compound, space group, case, experiment, theory, remark, electron affinity [eV]
(010) Y₂PdGe surface, Amm2, 3.9 Å film, -, GGA-PBEsol, -, 2.2
(010) Ga₂Al₂AsSb₃ surface, Cm, 4.3 Å film, -, r²SCAN, -, 3.7
(11-20) ordered In₁.₅Al₀.₅O₃ surface, P-6m2, 3.4 Å film, -, HSE06, -, 4.3
(11-20) InGaAlAs₃ surface, P3m1, 4.1 Å film, -, GGA-PBEsol, -, 3.7
(101) BeCu₂I₄ surface, I-42m, 10.5 Å film, -, WC, -, 2.9
(11-20) CsLuTe₂ surface, P6₃/mmc, 6.6 Å film, -, r²SCAN, -, 2.5
(001) Ra₂GeO₄ surface, I4/mmm, 13.3 Å film, -, HISS, -, 0.6
(11-20) BaAlSnH surface, P3m1, 6.9 Å film, -, r²SCAN+rVV10, -, 3.8
(100) Cu₂SiSe₃ surface, Cmc2₁, 11.5 Å film, -, vdW-DF3-opt1, -, 4.0
SrPb₂O₂Cl₂, C2/m, "two-dimensional structure, 1 layer", -, r²SCAN+rVV10, -, 2.9
SnSe, P2₁/m, "two-dimensional structure, 1 layer", "SnSe (orthorhombic (GeS-type, Pnma)): electron affinity = 4.03 eV ((100) face, photoemission plus optical absorption)", GGA-PBEsol, "doubtful: the cells may differ in a second way, such as a distortion that only some of them made, so their differences needn't come from the stated change", 3.5
(11-20) MgPbSnSe₃ surface, P3m1, 6.2 Å film, -, mTASK, -, 3.0